First-principles data

According to PBE, aluminum sulfide (Al2S3) (R-3c) (remark: without LO-TO splitting) has a top optical phonon of 394 cm-1.
According to PET-OMat-S (machine-learned potential), Ti2MnRh (P4/mmm) (remark: without LO-TO splitting) has a top optical phonon of 357 cm-1.
According to SevenNet-l3i5 (machine-learned potential), AlB2-type scandium diboride (under uniaxial strain of +1% in the [11-20] direction) (remark: without LO-TO splitting) has a top optical phonon of 578 cm-1.
According to PET-OMat-S (machine-learned potential), GaAlPSb (R3m) (-3% equibiaxial strain in (10-10)) (remark: without LO-TO splitting) has a top optical phonon of 390 cm-1.
At the SevenNet-0 (machine-learned potential) level, BaSrRu2O6 (Fm-3m) (remark: without LO-TO splitting) shows a top optical phonon of 572 cm-1.
When GaSe (P63/mmc) is measured, the highest zone-centre phonon is 306.4 cm⁻¹ (hexagonal layered (beta), single crystal, Raman scattering). According to PET-OMat-S+D3(BJ) (machine-learned potential), beta-gallium selenide (P63/mmc) (remark: without LO-TO splitting) has a top optical phonon of 300 cm-1.
According to SevenNet-0 (machine-learned potential), TiSnSi2O8 (Immm) (remark: without LO-TO splitting) has a top optical phonon of 854 cm-1.
According to revPBE, hcp nickel (P63/mmc) (remark: without LO-TO splitting) has a top optical phonon of 273 cm-1.
Experiment gives unstrained InSe (γ (3R), R3m) a highest zone-centre phonon of 225 cm⁻¹ (single crystal, A1 nonpolar mode, Raman scattering). At the PET-MAD-S 1.6+D3(BJ) (machine-learned potential) level, gamma-indium monoselenide (R3m) (under uniaxial strain of +2.25% in the [11-20] direction) (remark: without LO-TO splitting) shows a top optical phonon of 230 cm-1.
When unstrained C (diamond, Fd-3m) is measured, the highest zone-centre phonon is 1332 cm⁻¹ (single crystal, Raman). At the PET-OMat-S (machine-learned potential) level, cubic diamond (carbon) (+0.5% equibiaxial strain in (111)) (remark: without LO-TO splitting) shows a top optical phonon of 1246 cm-1.
According to r2SCAN, a nanosheet of ordered InSe0.5S0.5 (remark: without LO-TO splitting) has a top optical phonon of 291 cm-1.
At the PET-OMAD-S (machine-learned potential) level, ZrVN2 (R-3m) (remark: without LO-TO splitting) shows a top optical phonon of 586 cm-1.